DFT results

When MgTiN2 [P4/nmm, tetragonal] is calculated with r2SCAN, the volume is 11.9 Å³/atom. We ran r2SCAN on Ir2Ga2Al [I4/mmm, tetragonal] and found that its volume is 14.1 Å³/atom. We ran LDA on Hf2ZnSbAs2 [P-4m2, tetragonal] and found that its volume is 18.7 Å³/atom. When AgFeO3 [Pnma, orthorhombic] is calculated with r2SCAN+U, the volume is 11.5 Å³/atom. When Hf3AlSi2 [Cmcm, orthorhombic] is calculated with r2SCAN, the volume is 17.6 Å³/atom. We ran r2SCAN+rVV10 on MgZnAs2 [Pca21, orthorhombic] and found that its volume is 20.4 Å³/atom. Experiment gives SiC (P3m1) a volume of 10.33 Å³/atom (diffraction). We ran HSE06+D3 on SiC [R3m, rhombohedral] and found that its volume is 10.1 Å³/atom. We ran r2SCAN on Lu2TiTa2Si4 [P41212] and found that its volume is 17.1 Å³/atom. We ran r2SCAN+rVV10 on KCu2SiSe4 [I-42m, tetragonal] and found that its volume is 22.4 Å³/atom. We ran r2SCAN on Mg2Ru [P-62m] and found that its volume is 16.8 Å³/atom. When Rh3Bi4 [C2/m] is calculated with r2SCAN, the volume is 23.2 Å³/atom. When Nb4Si2S8Cl3F3 [R3m, rhombohedral] is calculated with vdW-DF3-opt2, the volume is 21.2 Å³/atom. We ran r2SCAN on B3S4Br [P3121] and found that its volume is 29.9 Å³/atom. We ran r2SCAN on GaAl3O6 [Cm, monoclinic] and found that its volume is 9.6 Å³/atom. As measured, RhSe2 (Pa-3) has a volume of 17.84 Å³/atom (diffraction). We ran r2SCAN on RhSe2 [Pnma, orthorhombic] and found that its volume is 19.7 Å³/atom. We ran r2SCAN on Ta9W6TlIn2 [Pmmn, orthorhombic] and found that its volume is 18.8 Å³/atom.